Computed values

Within WC, the Nb-Co-Pd compound NbCoPd (Imm2) is found to have a cell volume per atom of 14 Å³ per atom.
Within r²SCAN, MgCdPb2As4 (I-4) is found to have a cell volume per atom of 30 Å³ per atom.
Within vdW-DF-C09, molybdenum phosphide (MoP) (P-6m2) is found to have a cell volume per atom of 14 Å³ per atom. Measurements on it find a volume of 14.35 Å³/atom (diffraction).
indium tin lead antimonide (In₃Sn₂PbSb₃) (R3) was studied in r²SCAN, where its cell volume per atom equals 30 Å³ per atom.
Cs2Cu2TeSe (Pm) was studied in GGA-PBEsol, where its cell volume per atom equals 38 Å³ per atom.
Within PET-OMat-S (machine-learned potential), ordered Al₀.₂₅In₀.₇₅Se (Pm-3m) is found to have a cell volume per atom of 25 Å³ per atom.
ordered In₀.₇₅Ga₀.₂₅P₀.₂₅Sb₀.₇₅ (R3m) (pressurized to 1.5 GPa) was studied in r²SCAN, where its cell volume per atom equals 30 Å³ per atom.
molybdenum palladium selenide (MoPdSe₄) (P2₁/c) was studied in HISS, where its cell volume per atom equals 20 Å³ per atom.
Within vdW-DF3-opt2, Sn₂PtSSe₅ (P3m1) (pressurized to 2 GPa) is found to have a cell volume per atom of 22 Å³ per atom.
Within LDA, Sc₃BiSe₄Te₂ (Cm) is found to have a cell volume per atom of 26 Å³ per atom.
ordered CsBr₀.₇₅I₀.₂₅ (Cmmm) was studied in GGA-PBEsol, where its cell volume per atom equals 49 Å³ per atom.
Within MACE-MPA-0 (machine-learned potential), HgBe₃STe₃ (Amm2) is found to have a cell volume per atom of 24 Å³ per atom.
Ge4Si3C (Pm) (-3.6% biaxial strain in the (100) plane) was studied in PET-OMat-S (machine-learned potential), where its cell volume per atom equals 18 Å³ per atom.
Within HSE, Mo₄C₃Si (Pmm2) is found to have a cell volume per atom of 11 Å³ per atom.
the Rh-Ni-Mg-In compound Rh₂Ni₂Mg₃In (Fmmm) was studied in HSE03, where its cell volume per atom equals 15 Å³ per atom.
YIn (R-3m) was studied in GGA-PBEsol, where its cell volume per atom equals 25 Å³ per atom. Experimentally, YIn (Pm-3m) has a volume of 27.65 Å³/atom (diffraction).
the Er-Cu-Zn compound ErCu₄Zn (F-43m) was studied in r²SCAN, where its cell volume per atom equals 14 Å³ per atom.
Within GGA-PBEsol, Ni2PbO4 (Fd-3m) (remark: doubtful) is found to have a cell volume per atom of 12 Å³ per atom.
Within LDA, hafnium tin oxide (HfSnO₄) (Pmmm) is found to have a cell volume per atom of 12 Å³ per atom.
the Zr-Hf-Ru compound ZrHf₂Ru₃ (P4/mmm) was studied in r²SCAN+SOC, where its cell volume per atom equals 17 Å³ per atom.
Within HSE, Zr₂TaSiC₄ (P3m1) is found to have a cell volume per atom of 14 Å³ per atom.
Within r²SCAN, GaAl₅SbAs₅ (P3m1) (ε_biax = -4.5% in the (0001) plane) is found to have a cell volume per atom of 22 Å³ per atom.
Within rev-vdW-DF2, beta-GaS ([0001] axis strained uniaxially by -2.25%) is found to have a cell volume per atom of 21 Å³ per atom. Experimentally, unstrained GaS (P63/mmc) has a volume of 21.57 Å³/atom (diffraction).
ordered Mg₀.₅Zn₀.₅O (P4/nmm) was studied in r²SCAN, where its cell volume per atom equals 10 Å³ per atom.
the Sr-Zn-In compound Sr₄ZnIn (P4/mmm) was studied in LDA, where its cell volume per atom equals 34 Å³ per atom.
Ge₆S₅Se (P-3m1) was studied in GGA-PBEsol, where its cell volume per atom equals 19 Å³ per atom.
Ta₂MoCN₂ (Ama2) was studied in r²SCAN-L, where its cell volume per atom equals 11 Å³ per atom.
Within HSE03+SOC, the Ba-Zn-Ga-Al compound BaZnGa₂Al (I-4m2) ([001] axis strained uniaxially by -2%) is found to have a cell volume per atom of 22 Å³ per atom.
4H-ZnS ([0001] axis strained uniaxially by +0.8%) was studied in Stillinger-Weber (force field), where its cell volume per atom equals 20 Å³ per atom. As measured, unstrained ZnS (4-layer polytype, P63mc) has a volume of 19.81 Å³/atom (diffraction).
zirconium nickel nitride (Zr₃NiN) (Cmcm) was studied in GGA-PBEsol, where its cell volume per atom equals 16 Å³ per atom.
ordered NaLi₂P₀.₅Sb₀.₅ (Pmm2) was studied in PET-MAD-S 1.6 (machine-learned potential), where its cell volume per atom equals 20 Å³ per atom.
Within HSE, the Nb-Ni-Cu-Al compound NbNiCuAl (P6₃mc) is found to have a cell volume per atom of 14 Å³ per atom.